Calculated properties

PtPdNi2Ge4 in Pm (-3% uniaxial strain along [001]) was studied in GGA-PBE, where its N(E) within ~0.2 eV of EF equals 0.286 states/eV per atom, its elastic strain energy equals 4.999 meV/atom and its longitudinal stress in uniaxial tension (+) or compression (−) equals -3.415 GPa.
monoclinic Mo3W5N8 in Cm was studied in GGA-PBE, where its volume equals 10.2 A^3/atom.
Within PET-OMAD-S (machine-learned potential), Cd3SSeTe in Imm2 (remark: without LO-TO splitting) is found to have a top zone-centre optical mode of 246 cm-1.
Within rev-vdW-DF2, hexagonal PbCdTe2 in P-6m2 (at 3 gigapascals) is found to have a unit-cell parameter a of 4.381 angstrom, a c-axis lattice parameter of 17.74 angstrom, a crystal density of 6.473 g/cm³, a mean nearest-neighbour distance of 2.828 angstrom, a shortest Te–neighbor distance in the first coordination shell of 2.723 angstrom and a maximum distance from Te to its first-shell neighbors of 3.006 angstrom.
t-hafnium(IV) oxide was studied in AM05, where its calculated band gap equals 4.56 eV. Experiment gives HfO2 (phase not stated) a band gap of 5.8 eV.
Within GGA-PBEsol, cubic Cs4CdPb3Br12 in Im-3m (ε_biax = +2.4% in the (001) plane) is found to have a volume of 40.1 A^3/atom.
cubic HfWC2 in Fd-3m was studied in GGA-PBE, where its E_f equals -0.50 eV/atom.
Within r²SCAN, monoclinic Li5TaO5 in C2/m is found to have a calculated band gap of 4.29 eV.
orthorhombic Ge2N2O in Cmc2_1 was studied in GGA-PBEsol, where its volume equals 13.9 A^3/atom. Experimentally, it has a volume of 13.68 Å³/atom (diffraction).
orthorhombic NiCu3 in Pmmm was studied in AM05, where its Fermi-surface average of vF equals 4.827 10⁵ m/s.
tetragonal Zr2PtCu in P4/mmm was studied in PET-OMat-S (machine-learned potential) (remark: without LO-TO splitting), where its top zone-centre optical mode equals 216 cm-1.
hexagonal SnReS4 in P-6m2 (ε_[1-100] = +1.5%, uniaxial) was studied in PBE+D3(BJ), where its N(E) within ~0.2 eV of EF equals 0.365 states/eV per atom, its elastic strain energy equals 0.927 meV/atom and its longitudinal stress in uniaxial tension (+) or compression (−) equals 1.386 GPa.
Within DFT-LDA, tetragonal Mg2CdZnO4 in P4/mmm is found to have a lowest ω_opt(Γ) (< 0 if imaginary) of 117.4 cm-1.
Within MEAM (force field), FeCo4Ni3 in P-4m2 is found to have a G_Hill of 86.24 GPa, a polycrystalline Young's modulus (Hill) of 225.9 GPa, a single-crystal elastic constant C11 of 282.9 GPa, a single-crystal elastic constant C12 of 155.9 GPa, a single-crystal elastic constant C13 of 154.4 GPa and a single-crystal elastic constant C33 of 283.2 GPa.
Within PBE+D3(BJ), TaW2ReSe8 in Pmm2 (+0.8% uniaxial strain along [001]) is found to have a maximum distance from Se to its first-shell neighbors of 2.572 angstrom and an average transverse strain of -0.144 %.
Within SevenNet-l3i5 (machine-learned potential), orthorhombic ZrTeO4 in Cmmm is found to have a lowest ω_opt(Γ) (< 0 if imaginary) of -311.3 cm-1.